Relaxed structures from a DFT study of B on Ga's site in Ga2O3 (C2/m)

They can include metastable forms and reference structures, such as a clean host or a free molecule. Learned potentials proposed many of the starting structures, and made any amorphous part.

A periodic cell (BGa31O48, charge +1, net moment 1 μB), relaxed in HSE06 with forces of up to 0.36 eV/Å left:
80
Lattice="7.5168 1.5199 -5.6385 -6.1282 7.5993 -0.0024 4.7396 7.5993 5.6432" pbc="T T T"
O 3.428 6.085 -5.285
Ga 5.285 2.994 -4.612
Ga 5.339 6.038 -4.606
O 7.33 2.725 -4.125
O 1.213 7.903 -4.134
Ga 8.239 4.392 -3.951
Ga 2.119 6.232 -3.967
O 5.02 4.504 -3.454
B 1.599 9.115 -3.531
O 4.941 1.515 -3.423
O 4.983 7.557 -3.443
O 2.307 9.116 -2.364
O 2.538 3.078 -2.228
O 2.539 6.109 -2.195
O 8.668 7.567 -2.201
O 2.541 12.124 -2.184
Ga 5.407 4.546 -1.66
Ga -0.694 6.082 -1.666
Ga 5.426 7.576 -1.662
Ga 5.426 10.624 -1.67
Ga -0.737 9.113 -1.643
O 0.281 4.559 -1.381
O 6.4 6.058 -1.362
O 0.27 7.605 -1.359
O 6.407 9.1 -1.386
O 0.261 10.629 -1.356
O 6.41 12.141 -1.385
Ga 2.184 1.566 -1.107
Ga 8.309 9.101 -1.068
Ga 2.183 4.568 -1.044
Ga 8.313 6.068 -1.039
Ga 2.166 7.579 -1.019
Ga 2.164 10.654 -1.014
O 4.067 4.551 -0.361
O -2.033 6.047 -0.369
O 4.059 7.625 -0.39
O -2.069 9.099 -0.358
O 10.209 9.107 -0.354
O 4.067 10.617 -0.393
O 4.103 13.71 -0.344
O -3.972 7.575 0.212
O 2.028 9.116 0.318
O 8.147 10.638 0.346
O 2.018 2.992 0.357
O 2.03 6.062 0.369
O 8.146 7.597 0.353
O 2.043 12.171 0.373
Ga 3.939 9.125 1.033
Ga -2.215 10.619 1.045
Ga 3.947 12.19 1.045
Ga 3.899 15.233 1.03
Ga 3.916 6.07 1.057
Ga -2.155 7.564 1.091
O -0.266 4.425 1.377
O 5.826 6.081 1.385
O -0.263 7.539 1.377
O 5.84 9.16 1.379
O -0.298 10.61 1.365
O 5.862 12.28 1.364
Ga 6.805 7.62 1.648
Ga 0.693 9.085 1.649
Ga 6.804 10.714 1.64
Ga 0.674 12.143 1.645
Ga 0.686 5.979 1.667
O 3.572 4.541 2.202
O 3.601 7.606 2.205
O -2.557 9.085 2.195
O 3.606 10.657 2.182
O 3.64 13.728 2.19
O 1.165 9.095 3.42
O 1.171 12.113 3.416
O 1.151 15.191 3.428
Ga 4.055 7.587 3.993
Ga 4.036 10.639 3.964
Ga -2.093 12.141 3.97
O 5.012 9.121 4.308
O -1.106 13.655 4.305
Ga 0.815 13.613 4.54
Ga 0.799 10.606 4.589
O 2.714 10.587 5.289

A periodic cell (BGa31O48, charge +1, net moment 1 μB), relaxed in DD-RSH-CAM with forces of up to 0.46 eV/Å left:
80
Lattice="7.5168 1.5199 -5.6385 -6.1282 7.5993 -0.0024 4.7396 7.5993 5.6432" pbc="T T T"
O 3.434 6.09 -5.276
Ga 5.281 2.993 -4.616
Ga 5.347 6.037 -4.616
O 7.331 2.724 -4.121
O 1.212 7.906 -4.129
Ga 8.234 4.388 -3.954
Ga 2.113 6.236 -3.968
O 5.057 4.503 -3.46
O 5.039 7.558 -3.45
B 1.585 9.115 -3.523
O 4.97 1.516 -3.425
O 2.263 9.117 -2.347
O 2.496 3.079 -2.228
O 2.497 6.114 -2.191
O 8.629 7.562 -2.197
O 2.498 12.123 -2.181
Ga 5.413 4.546 -1.662
Ga -0.687 6.082 -1.666
Ga 5.428 7.576 -1.66
Ga 5.428 10.621 -1.667
Ga -0.727 9.115 -1.64
O 0.279 4.56 -1.372
O 6.394 6.057 -1.354
O 6.401 9.099 -1.376
O 6.403 12.138 -1.372
O 0.263 7.603 -1.342
O 0.255 10.633 -1.342
Ga 2.182 1.572 -1.109
Ga 8.302 9.096 -1.065
Ga 2.182 4.572 -1.042
Ga 8.306 6.067 -1.033
Ga 2.158 7.579 -1.008
Ga 2.158 10.656 -1.006
O 4.062 4.549 -0.373
O -2.036 6.047 -0.386
O 4.053 7.625 -0.397
O -2.07 9.098 -0.376
O 10.2 9.108 -0.358
O 4.06 10.616 -0.401
O 4.094 13.709 -0.354
O -3.954 7.573 0.218
O 2.033 9.118 0.328
O 2.025 2.989 0.364
O 2.039 6.059 0.377
O 8.148 7.599 0.362
O 8.15 10.639 0.354
O 2.046 12.169 0.38
Ga 3.943 9.125 1.028
Ga -2.209 10.614 1.033
Ga 3.951 12.196 1.04
Ga 3.892 15.236 1.026
Ga 3.921 6.067 1.054
Ga -2.126 7.562 1.083
O -0.255 4.426 1.365
O 5.831 6.077 1.37
O -0.248 7.54 1.367
O 5.845 9.161 1.363
O -0.291 10.607 1.353
O 5.866 12.283 1.353
Ga 6.795 7.618 1.645
Ga 6.793 10.717 1.633
Ga 0.668 12.141 1.641
Ga 0.689 5.979 1.665
Ga 0.693 9.087 1.651
O 3.615 4.536 2.197
O 3.643 7.604 2.207
O -2.502 9.081 2.189
O 3.647 10.662 2.178
O 3.675 13.732 2.187
O 1.123 9.093 3.429
O 1.126 12.111 3.418
O 1.099 15.192 3.428
Ga 4.065 7.588 4.004
Ga 4.041 10.641 3.967
Ga -2.09 12.138 3.974
O 5.011 9.126 4.313
O -1.111 13.65 4.311
Ga 0.81 13.608 4.54
Ga 0.791 10.602 4.597
O 2.706 10.589 5.278
